First-principles data

According to CHGNet 0.3.0 (machine-learned potential), titanium diselenide (Fd$\bar{3}$m, No. 227) (in the TiS$_{2}$ lattice) (remark: without LO-TO splitting) has a highest-frequency Γ mode without LO–TO splitting of 206 cm⁻¹. At the SG4 level, Sn2Ge7Si3 (P3m1) (+3% shear strain between [1-100] and [11-20]) (remark: without LO-TO splitting) shows a highest-frequency Γ mode without LO–TO splitting of 445 cm⁻¹. In experiments on unstrained Si (4-layer polytype, P63/mmc), the highest zone-centre phonon is 516 cm⁻¹ (powder, Raman at room temperature). At the DFT-LDA level, hexagonal diamond silicon (P6$_{3}$/mmc, No. 194) (ε_[0001] = -0.5%, uniaxial) (remark: without LO-TO splitting) shows a highest-frequency Γ mode without LO–TO splitting of 511 cm⁻¹. According to DFT-LDA, CsMg4PAs2 (P4/mmm) (-1% biaxial strain in the (100) plane) (remark: without LO-TO splitting) has a highest-frequency Γ mode without LO–TO splitting of 327 cm⁻¹. Experimentally, HgTe (zinc blende, F-43m) has a highest zone-centre phonon of 116 cm⁻¹ (film, 1.5 K, resonant Raman scattering). According to GGA-PBEsol, mercury telluride (P4$_{2}$/mnm, No. 136) (+1% biaxial strain parallel to (001)) (remark: without LO-TO splitting) has a highest-frequency Γ mode without LO–TO splitting of 136 cm⁻¹. At the HSE level, Ge$_{2}$H$_{3}$NaO$_{5}$ (P1, No. 1) (remark: without LO-TO splitting) shows a highest-frequency Γ mode without LO–TO splitting of 3767 cm⁻¹. At the HISS level, TaOsRh2 (P4/mmm) (remark: doubtful: differences from other cells or methods may come from unequal k-meshes, smearings or other settings; without LO-TO splitting) shows a highest-frequency Γ mode without LO–TO splitting of 247 cm⁻¹. According to r2SCAN+D3(BJ), Al$_{4}$InSb$_{5}$ (I$\bar{4}$m2, No. 119) (remark: without LO-TO splitting) has a highest-frequency Γ mode without LO–TO splitting of 340 cm⁻¹. According to GGA-PBEsol, Ag$_{3}$Y$_{2}$ (I4/mmm, No. 139) (in the Sc$_{2}$Ag$_{3}$ lattice) (remark: without LO-TO splitting) has a highest-frequency Γ mode without LO–TO splitting of 205 cm⁻¹. At the GGA-PBEsol level, AuLuNi$_{4}$ (F$\bar{4}$3m, No. 216) (remark: without LO-TO splitting) shows a highest-frequency Γ mode without LO–TO splitting of 340 cm⁻¹. According to r²SCAN, CdSe$_{4}$TeZn$_{4}$ (Imm2, No. 44) (remark: without LO-TO splitting) has a highest-frequency Γ mode without LO–TO splitting of 228 cm⁻¹. Experiment gives unstrained ZnGeP2 (I-42d) a highest zone-centre phonon of 399 cm⁻¹ (optical phonon spectroscopy). According to vdW-DF2, chalcopyrite ZnGeP2 (I-42d) (+1% biaxial strain in the (110) plane) (remark: without LO-TO splitting) has a highest-frequency Γ mode without LO–TO splitting of 333 cm⁻¹. According to PET-OMat-S (machine-learned potential), Sr2MnSnO6 (I4/m) (remark: without LO-TO splitting) has a highest-frequency Γ mode without LO–TO splitting of 701 cm⁻¹. At the r²SCAN level, C$_{2}$TiV (R$\bar{3}$m, No. 166) (remark: without LO-TO splitting) shows a highest-frequency Γ mode without LO–TO splitting of 752 cm⁻¹. According to r²SCAN, Al$_{4}$Sb$_{3}$Se (Pmm2, No. 25) (remark: without LO-TO splitting) has a highest-frequency Γ mode without LO–TO splitting of 326 cm⁻¹. At the PET-OMAD-S (machine-learned potential) level, CuIrSc (Cmcm, No. 63) (remark: without LO-TO splitting) shows a highest-frequency Γ mode without LO–TO splitting of 258 cm⁻¹. As measured, unstrained ScVO4 (I41/a) has a highest zone-centre phonon of 826.1 cm⁻¹ (powder, Raman). According to r²SCAN, scheelite-type scandium vanadate (under biaxial strain of +1.5% in the (001) plane, other dimensions fixed) (remark: without LO-TO splitting) has a highest-frequency Γ mode without LO–TO splitting of 819 cm⁻¹. At the MACE-MPA-0 (machine-learned potential) level, Ni$_{5}$Ta (P$\bar{6}$2m, No. 189) (-4.5% [0001] uniaxial strain, lateral dimensions fixed) (remark: without LO-TO splitting) shows a highest-frequency Γ mode without LO–TO splitting of 318 cm⁻¹. According to Stillinger-Weber (force field), Cd$_{4}$HgTe$_{5}$ (R3m, No. 160) (applied [11$\bar{2}$0]–[0001] shear of +3%) (remark: without LO-TO splitting) has a highest-frequency Γ mode without LO–TO splitting of 203 cm⁻¹. At the GGA-PBEsol level, InO$_{6}$Sc$_{3}$ (R$\bar{3}$, No. 148) (remark: without LO-TO splitting) shows a highest-frequency Γ mode without LO–TO splitting of 629 cm⁻¹. According to r²SCAN, BaN$_{2}$O$_{8}$Zr (P$\bar{3}$m1, No. 164) (remark: without LO-TO splitting) has a highest-frequency Γ mode without LO–TO splitting of 1098 cm⁻¹. According to r²SCAN, V4Au (I4/m) (remark: without LO-TO splitting) has a highest-frequency Γ mode without LO–TO splitting of 279 cm⁻¹. According to GGA-PBEsol, Zn2PtAg (P4/mmm) (remark: without LO-TO splitting) has a highest-frequency Γ mode without LO–TO splitting of 195 cm⁻¹. At the r²SCAN level, V2AlC MAX phase (P63/mmc) (-1% uniaxial strain along [11-20]) (remark: without LO-TO splitting) shows a highest-frequency Γ mode without LO–TO splitting of 711 cm⁻¹. At the PBEsol+D3(BJ) level, methane (I$\bar{4}$3m, No. 217) (pressurized to 1.5 GPa) (remark: without LO-TO splitting) shows a highest-frequency Γ mode without LO–TO splitting of 3088 cm⁻¹. At the r2SCAN+D3(BJ) level, tetraarsenic triselenide (R$\bar{3}$m, No. 166) (remark: without LO-TO splitting) shows a highest-frequency Γ mode without LO–TO splitting of 277 cm⁻¹. According to r²SCAN, BaSe$_{4}$W (I4$_{1}$/amd, No. 141) (under biaxial strain of +2% in the (001) plane, other dimensions fixed) (remark: without LO-TO splitting) has a highest-frequency Γ mode without LO–TO splitting of 317 cm⁻¹. At the r²SCAN level, Ag$_{2}$MgS$_{4}$Sn (I$\bar{4}$, No. 82) (remark: without LO-TO splitting) shows a highest-frequency Γ mode without LO–TO splitting of 350 cm⁻¹. At the HSE level, Au$_{2}$LaZn$_{2}$ (I4/mmm, No. 139) (ε_[001] = +1.5%, uniaxial) (remark: without LO-TO splitting) shows a highest-frequency Γ mode without LO–TO splitting of 157 cm⁻¹. At the r²SCAN level, AuIrPtTi (Pmmm, No. 47) (in the TiIrPtNi lattice) (remark: without LO-TO splitting) shows a highest-frequency Γ mode without LO–TO splitting of 271 cm⁻¹. According to AM05, CsF$_{2}$O$_{2}$ (C2/m, No. 12) (in the RbO$_{2}$F$_{2}$ lattice) (remark: doubtful: it relaxed to a cell whose proportions differ from the given one's by over 8%; without LO-TO splitting) has a highest-frequency Γ mode without LO–TO splitting of 1575 cm⁻¹. According to BLYP, Ba2Ag (I4/mmm) (remark: doubtful: it relaxed to a cell whose proportions differ from the given one's by over 8%; without LO-TO splitting) has a highest-frequency Γ mode without LO–TO splitting of 95 cm⁻¹.